Computed values

Ga4TeSeS2, two-dimensional structure, -0.75% uniaxial strain along a shortest lattice vector by DFT (LDA) (remark: doubtful) => E_vac − E_VBM 5.63 eV
hafnium molybdenum nitride (HfMo4N4) (space group I4/m) by PET-OMat-S (machine-learned potential) => min. optical phonon freq. at Γ (imag. as negative) -83.35 cm⁻¹
ScPtAg2 (space group P4/mmm) by DFT-PBEsol => min. optical phonon freq. at Γ (imag. as negative) 88.07 cm⁻¹
TiNi2Pt intermetallic (space group P4/mmm), +3% biaxial strain in the (001) plane by N12-SX => mean Fermi speed 3.836 10⁵ m/s
In4GaSb4As (space group I-4m2) by WC => cell volume per atom 32.7 Å^3/atom
orthorhombic BeSiN2 (space group Pna2_1), -0.8% uniaxial strain along [010] by PET-OMAD-S (machine-learned potential) => cell volume per atom 8.3 Å^3/atom; vs lab value: unstrained BeSiN2 (Pna21): volume 8.36 Å³/atom (diffraction)
Li4CdN2 (space group C2/m), +2.4% biaxial strain in the (0001) plane by HSE06+BSE => lowest direct exciton binding energy 0.302 eV
Ag2HgSiS3Te (space group Cm), -2% biaxial strain in the (010) plane by DFT-HSE06 => calculated bandgap 1.18 eV
BaSrLa2N2O2 (space group R3m), R3m order with 30% unlike pairs by DFT-HSE06 => ρ 6.091 g/cm³, average nearest-neighbor distance ⟨dNN⟩ 2.548 Å, cell parameter a 3.764 Å, unit-cell parameter c 75.03 Å
BaAuSn (space group P63/mmc) by PET-OMat-S (machine-learned potential) (remark: without LO-TO splitting) => highest Γ-point phonon frequency 146 cm⁻¹
silver vanadium oxide (AgVO3) (space group C2/m), on the lattice of AgTaO3 by DFT-HSE06 => calculated direct gap Eg,dir 2.908 eV, median optical transition energy 6.501 eV
hafnium niobium chromium carbide (HfNb2CrC4) (space group C2/m) by DFT-r2SCAN => average distance from the Nb site to its 6 nearest neighbors 2.230 Å
Ta2Ir5Mn intermetallic (space group Amm2) by vdW-DF-cx (remark: doubtful: it includes the strain energy of another functional's geometry) => enthalpy of formation -0.57 eV/atom
magnesium palladium boride (Mg2Pd6B) (space group Fm-3m) by DFT-PBEsol => density of states within about 0.2 eV of the Fermi energy 0.389 states/eV per atom
Cu2ZnSiS3Te (space group Amm2), Cm order with 42% unlike pairs by DFT-PBEsol => enthalpy of formation -0.43 eV/atom
magnesium cadmium telluride (MgCd3Te4) (space group P2_1/m) by optPBE-vdW => density of states within about 0.4 eV of the Fermi energy 0.290 states/eV per atom
Sr3Ta2TiO9 (space group P-3m1) by DFT-r2SCAN => cell parameter a 5.649 Å, unit-cell parameter c 6.925 Å, ρ 7.085 g/cm³, average nearest-neighbor distance ⟨dNN⟩ 2.152 Å
PtSn4 (space group Ccce), +0.5% uniaxial strain along [100] by rVV10 => density of states within about 0.2 eV of the Fermi energy 0.324 states/eV per atom
La2MnZnAs2S2 (space group P-4m2) by PBEsol+DMFT => largest local d moment surviving at long times in the paramagnet 4.609 Bohr magnetons, largest equal-time local magnetic moment of any d shell 4.655 Bohr magnetons
beryllium cadmium mercury selenide (BeCdHgSe3) (space group P3m1), -0.5% biaxial strain in the (0001) plane by DFT-PBEsol => strain energy Es 0.383 meV per atom, mean in-plane stress (negative in compression) -0.418 GPa
Hf2SnSiO8 (space group P2/m) by DFT (LDA) => calculated bandgap 2.21 eV
B6P5As (space group Cm), +3.38% shear strain between [001] and [010] by DFT-PBEsol => conduction-band effective mass 0.32 m0
SrIr2P2 (space group I4/mmm), +3% uniaxial strain along [110] by DFT-r2SCAN => mean strain normal to the load axis -0.781 %
ZnIn4P4Se (space group R3m), +1.6% biaxial strain in the (0001) plane by DFT-r2SCAN => cell volume per atom 25.8 Å^3/atom